Relaxed structures from a DFT study of interstitial Cr in GeSi (F-43m); ordered model

They can include metastable forms, forms that only their symmetry keeps from distorting, and reference structures, such as a clean host or a free molecule. Many lattices were held, and may come from another functional.

A supercell with the defect (1 Cr, 32 Ge and 32 Si atoms, charge +1, net moment 5 μB), relaxed in r2SCAN:
65
Lattice="0 11.1066 0 -11.1066 0 0 0 0 11.1066" pbc="T T T"
Cr -8.33 0.003 0
Ge -5.516 0.001 -0.001
Ge -0.037 0.001 0
Ge -8.33 2.815 -0.001
Ge -2.776 2.778 -0.001
Ge -5.553 5.554 -0.001
Ge 0 5.554 -0.001
Ge -8.33 8.295 -0.001
Ge -2.776 8.331 -0.001
Si -9.777 1.446 1.446
Si -4.16 1.398 1.399
Si -6.932 4.171 1.399
Si -1.4 4.176 1.381
Si -9.729 6.936 1.399
Si -4.155 6.931 1.381
Si -6.886 9.662 1.445
Si -1.395 9.707 1.399
Ge -8.33 0.001 2.813
Ge -2.776 0.001 2.776
Ge -5.55 2.781 2.78
Ge -0.044 2.822 2.82
Ge -8.33 5.554 2.776
Ge -2.777 5.554 2.78
Ge -5.51 8.288 2.819
Ge -0.004 8.326 2.78
Si -6.932 1.398 4.171
Si -1.4 1.381 4.176
Si -9.712 4.176 4.176
Si -4.165 4.166 4.167
Si -6.95 6.931 4.176
Si -1.391 6.94 4.167
Si -9.729 9.708 4.171
Si -4.155 9.725 4.176
Ge -5.553 0.001 5.553
Ge 0 0.001 5.553
Ge -8.33 2.778 5.553
Ge -2.776 2.781 5.553
Ge -5.549 5.554 5.552
Ge -0.004 5.554 5.553
Ge -8.33 8.331 5.553
Ge -2.777 8.327 5.553
Si -9.729 1.398 6.936
Si -4.155 1.381 6.931
Si -6.95 4.176 6.931
Si -1.39 4.166 6.941
Si -9.712 6.931 6.931
Si -4.165 6.94 6.941
Si -6.932 9.708 6.936
Si -1.4 9.725 6.931
Ge -8.329 0.001 8.292
Ge -2.777 0.001 8.329
Ge -5.509 2.822 8.285
Ge -0.003 2.781 8.326
Ge -8.33 5.554 8.329
Ge -2.776 5.554 8.325
Ge -5.55 8.327 8.326
Ge -0.043 8.288 8.286
Si -6.885 1.446 9.661
Si -1.395 1.398 9.708
Si -9.729 4.171 9.708
Si -4.155 4.176 9.726
Si -6.933 6.936 9.709
Si -1.4 6.931 9.726
Si -9.776 9.662 9.662
Si -4.16 9.708 9.708

A supercell with the defect (1 Cr, 108 Ge and 108 Si atoms, charge +1, net moment 5 μB), relaxed in r2SCAN:
217
Lattice="0 16.6599 0 -16.6599 0 0 0 0 16.6599" pbc="T T T"
Cr -13.883 0.001 -0.001
Ge -11.066 0.001 -0.001
Ge -5.553 0 0
Ge -0.041 0 0
Ge -13.882 2.817 -0.001
Ge -8.322 2.78 -0.001
Ge -2.784 2.779 0
Ge -11.104 5.562 -0.001
Ge -5.553 5.556 -0.001
Ge -0.002 5.561 0
Ge -13.883 8.331 0
Ge -8.328 8.331 -0.001
Ge -2.778 8.33 0
Ge -11.104 11.1 0
Ge -5.553 11.105 0
Ge -0.002 11.099 0
Ge -13.884 13.843 0
Ge -8.323 13.882 0
Ge -2.785 13.881 0
Si -15.33 1.446 1.447
Si -9.707 1.4 1.4
Si -4.168 1.389 1.389
Si -12.483 4.176 1.4
Si -6.939 4.168 1.391
Si -1.405 4.181 1.381
Si -15.273 6.945 1.389
Si -9.715 6.944 1.391
Si -4.169 6.945 1.388
Si -12.495 9.715 1.389
Si -6.939 9.715 1.388
Si -1.392 9.715 1.391
Si -15.285 12.483 1.401
Si -9.703 12.479 1.381
Si -4.169 12.491 1.391
Si -12.438 15.214 1.447
Si -6.939 15.271 1.389
Si -1.4 15.259 1.401
Ge -13.884 0 2.818
Ge -8.323 0 2.778
Ge -2.785 0 2.779
Ge -11.1 2.783 2.782
Ge -5.553 2.778 2.778
Ge -0.048 2.824 2.825
Ge -13.883 5.561 2.778
Ge -8.328 5.556 2.777
Ge -2.785 5.562 2.78
Ge -11.105 8.33 2.778
Ge -5.553 8.33 2.778
Ge -0.001 8.33 2.778
Ge -13.883 11.099 2.779
Ge -8.322 11.099 2.78
Ge -2.779 11.105 2.777
Ge -11.06 13.835 2.824
Ge -5.554 13.882 2.778
Ge -0.007 13.877 2.783
Si -12.483 1.4 4.176
Si -6.939 1.39 4.168
Si -1.405 1.38 4.182
Si -15.264 4.181 4.181
Si -9.714 4.17 4.17
Si -4.168 4.166 4.167
Si -12.493 6.944 4.168
Si -6.941 6.942 4.166
Si -1.39 6.943 4.167
Si -15.275 9.715 4.169
Si -9.717 9.716 4.167
Si -4.167 9.717 4.167
Si -12.504 12.478 4.182
Si -6.94 12.493 4.167
Si -1.395 12.489 4.171
Si -15.285 15.259 4.177
Si -9.703 15.279 4.181
Si -4.169 15.269 4.169
Ge -11.104 0 5.56
Ge -5.553 0 5.555
Ge -0.002 0 5.561
Ge -13.883 2.779 5.56
Ge -8.328 2.778 5.555
Ge -2.784 2.781 5.561
Ge -11.106 5.555 5.555
Ge -5.554 5.555 5.554
Ge -0.004 5.562 5.561
Ge -13.883 8.33 5.555
Ge -8.328 8.33 5.554
Ge -2.778 8.331 5.554
Ge -11.102 11.099 5.561
Ge -5.553 11.106 5.554
Ge -0.001 11.105 5.555
Ge -13.883 13.881 5.561
Ge -8.322 13.88 5.561
Ge -2.779 13.883 5.555
Si -15.273 1.389 6.945
Si -9.716 1.39 6.944
Si -4.169 1.387 6.945
Si -12.493 4.168 6.944
Si -6.941 4.166 6.942
Si -1.39 4.166 6.944
Si -15.272 6.945 6.945
Si -9.718 6.942 6.942
Si -4.166 6.942 6.942
Si -12.496 9.715 6.945
Si -6.942 9.717 6.942
Si -1.39 9.717 6.943
Si -15.274 12.491 6.945
Si -9.717 12.493 6.944
Si -4.167 12.493 6.943
Si -12.495 15.271 6.945
Si -6.939 15.271 6.945
Si -1.392 15.269 6.945
Ge -13.883 0 8.329
Ge -8.328 0.001 8.329
Ge -2.778 0 8.33
Ge -11.105 2.779 8.329
Ge -5.553 2.779 8.329
Ge -0.001 2.778 8.33
Ge -13.883 5.556 8.329
Ge -8.328 5.555 8.328
Ge -2.778 5.555 8.33
Ge -11.105 8.331 8.329
Ge -5.553 8.33 8.33
Ge -0.001 8.33 8.33
Ge -13.883 11.105 8.33
Ge -8.328 11.106 8.33
Ge -2.778 11.106 8.329
Ge -11.105 13.882 8.33
Ge -5.553 13.882 8.33
Ge -0.001 13.882 8.33
Si -12.494 1.389 9.715
Si -6.938 1.388 9.715
Si -1.392 1.39 9.716
Si -15.274 4.168 9.715
Si -9.717 4.167 9.715
Si -4.166 4.166 9.718
Si -12.496 6.945 9.715
Si -6.942 6.942 9.718
Si -1.39 6.942 9.718
Si -15.272 9.715 9.715
Si -9.718 9.717 9.718
Si -4.166 9.717 9.718
Si -12.493 12.492 9.716
Si -6.941 12.494 9.718
Si -1.39 12.493 9.716
Si -15.273 15.271 9.715
Si -9.715 15.269 9.715
Si -4.169 15.271 9.715
Ge -11.104 0.001 11.098
Ge -5.553 0.001 11.104
Ge -0.002 0 11.099
Ge -13.882 2.78 11.098
Ge -8.321 2.782 11.097
Ge -2.778 2.778 11.104
Ge -11.102 5.563 11.097
Ge -5.552 5.555 11.105
Ge 0 5.556 11.104
Ge -13.883 8.331 11.104
Ge -8.328 8.331 11.105
Ge -2.778 8.33 11.105
Ge -11.106 11.105 11.104
Ge -5.554 11.106 11.105
Ge -0.004 11.099 11.098
Ge -13.883 13.882 11.099
Ge -8.328 13.883 11.104
Ge -2.785 13.88 11.098
Si -15.283 1.4 12.484
Si -9.701 1.381 12.478
Si -4.168 1.39 12.492
Si -12.502 4.182 12.478
Si -6.939 4.167 12.493
Si -1.394 4.17 12.49
Si -15.274 6.945 12.492
Si -9.717 6.944 12.493
Si -4.166 6.942 12.494
Si -12.493 9.716 12.492
Si -6.941 9.717 12.494
Si -1.39 9.716 12.494
Si -15.264 12.479 12.479
Si -9.714 12.49 12.49
Si -4.168 12.493 12.494
Si -12.483 15.26 12.484
Si -6.939 15.269 12.492
Si -1.405 15.279 12.479
Ge -13.882 0.001 13.843
Ge -11.057 2.827 13.833
Ge -0.048 13.835 13.836
Ge -8.322 0.001 13.88
Ge -2.784 0 13.881
Ge -5.553 2.779 13.881
Ge -0.005 2.783 13.877
Ge -13.882 5.562 13.88
Ge -8.321 5.563 13.878
Ge -2.778 5.556 13.882
Ge -11.105 8.331 13.881
Ge -5.553 8.331 13.881
Ge -0.001 8.33 13.882
Ge -13.883 11.1 13.881
Ge -8.328 11.105 13.882
Ge -2.784 11.099 13.879
Ge -11.1 13.878 13.877
Ge -5.553 13.882 13.882
Si -12.435 1.448 15.212
Si -15.33 15.214 15.214
Si -6.938 1.389 15.271
Si -1.399 1.4 15.26
Si -15.283 4.176 15.26
Si -9.701 4.182 15.279
Si -4.168 4.168 15.27
Si -12.495 6.945 15.271
Si -6.938 6.945 15.272
Si -1.392 6.944 15.27
Si -15.273 9.715 15.271
Si -9.716 9.716 15.27
Si -4.169 9.715 15.272
Si -12.484 12.485 15.26
Si -6.939 12.492 15.27
Si -1.405 12.478 15.28
Si -9.707 15.26 15.26
Si -4.169 15.271 15.271

A supercell with the defect (1 Cr, 32 Ge and 32 Si atoms, charge +1, net moment 5 μB), relaxed in HSE06 with r2SCAN's correction to the forces for the k-mesh:
65
Lattice="0 11.0927 0 -11.0927 0 0 0 0 11.0927" pbc="T T T"
Ge -0.041 0 0.001
Ge -2.773 2.774 -0.001
Ge -5.546 5.547 -0.001
Ge -8.321 8.282 0.001
Si -9.768 1.445 1.447
Si -4.154 1.397 1.398
Si -6.924 4.166 1.398
Si -1.399 4.171 1.379
Si -9.718 6.925 1.398
Si -4.149 6.921 1.379
Si -6.875 9.647 1.447
Si -1.395 9.694 1.399
Ge -8.321 0 2.813
Ge -2.773 0.001 2.772
Ge -5.543 2.777 2.776
Ge -0.046 2.822 2.818
Ge -8.319 5.548 2.772
Ge -2.773 5.547 2.776
Ge -5.499 8.275 2.817
Ge -0.004 8.316 2.777
Si -6.924 1.396 4.168
Si -1.398 1.379 4.171
Si -9.699 4.171 4.172
Si -4.16 4.16 4.162
Si -6.941 6.922 4.171
Si -1.39 6.93 4.163
Si -9.719 9.694 4.168
Si -4.149 9.713 4.172
Ge -5.546 0.001 5.546
Ge 0 0.001 5.545
Ge -8.319 2.774 5.546
Ge -2.772 2.778 5.545
Ge -5.542 5.548 5.545
Ge -0.003 5.547 5.546
Ge -8.319 8.32 5.545
Ge -2.773 8.317 5.546
Si -9.718 1.397 6.927
Si -4.149 1.378 6.921
Si -6.942 4.172 6.921
Si -1.389 4.16 6.932
Si -9.7 6.921 6.922
Si -4.16 6.931 6.933
Si -6.924 9.695 6.927
Si -1.399 9.713 6.922
Ge -8.318 0.003 8.28
Ge -2.773 0.001 8.319
Ge -5.497 2.823 8.27
Ge -0.004 2.777 8.316
Ge -8.319 5.547 8.319
Ge -2.772 5.548 8.315
Ge -5.543 8.317 8.316
Ge -0.045 8.275 8.271
Si -6.87 1.45 9.643
Si -9.768 9.647 9.648
Si -1.395 1.396 9.697
Si -9.718 4.166 9.696
Si -4.149 4.172 9.714
Si -6.925 6.926 9.697
Si -1.398 6.922 9.714
Si -4.155 9.695 9.696
Cr -8.316 0.005 11.089
Ge -5.506 0.002 11.091
Ge -8.318 2.814 11.091
Ge 0 5.548 11.092
Ge -2.773 8.32 11.092

A supercell with the defect (1 Cr, 32 Ge and 32 Si atoms, charge +1, net moment 5 μB), relaxed in PBEsol with r2SCAN's correction to the forces for the k-mesh:
65
Lattice="0 11.1205 0 -11.1205 0 0 0 0 11.1205" pbc="T T T"
Cr -8.34 0 0
Ge -5.533 0.001 -0.001
Ge -0.026 0.001 -0.001
Ge -8.34 2.807 -0.001
Ge -2.78 2.778 -0.001
Ge -11.117 5.561 -0.001
Ge -5.563 5.561 -0.001
Ge -8.34 8.314 -0.001
Ge -2.78 8.344 -0.001
Si -9.783 1.442 1.443
Si -4.169 1.399 1.4
Si -6.942 4.171 1.4
Si -1.401 4.18 1.381
Si -9.74 6.948 1.4
Si -4.16 6.939 1.381
Si -6.899 9.678 1.443
Si -1.392 9.721 1.4
Ge -8.34 0.001 2.806
Ge -2.78 0.001 2.777
Ge -5.555 2.785 2.784
Ge -0.043 2.824 2.823
Ge -8.34 5.561 2.777
Ge -2.78 5.561 2.784
Ge -5.516 8.298 2.823
Ge -0.004 8.337 2.784
Si -6.942 1.399 4.172
Si -1.401 1.38 4.181
Si -9.722 4.18 4.181
Si -4.169 4.171 4.172
Si -6.96 6.939 4.181
Si -1.392 6.948 4.172
Si -9.74 9.721 4.172
Si -4.16 9.739 4.181
Ge -11.117 0.001 5.56
Ge -5.563 0.001 5.56
Ge -8.34 2.778 5.56
Ge -2.78 2.785 5.56
Ge -5.556 5.561 5.56
Ge -0.003 5.561 5.56
Ge -8.34 8.344 5.56
Ge -2.78 8.337 5.56
Si -9.74 1.399 6.949
Si -4.16 1.38 6.94
Si -6.96 4.18 6.94
Si -1.392 4.171 6.949
Si -9.722 6.939 6.94
Si -4.169 6.948 6.949
Si -6.942 9.721 6.949
Si -1.401 9.739 6.94
Ge -8.34 0.001 8.313
Ge -2.78 0.001 8.343
Ge -5.516 2.824 8.297
Ge -0.004 2.785 8.335
Ge -8.34 5.561 8.343
Ge -2.78 5.561 8.336
Ge -5.555 8.337 8.335
Ge -0.043 8.298 8.297
Si -6.899 1.442 9.679
Si -1.392 1.399 9.722
Si -9.74 4.171 9.722
Si -4.16 4.18 9.74
Si -6.942 6.948 9.722
Si -1.401 6.939 9.74
Si -9.783 9.678 9.679
Si -4.169 9.721 9.722
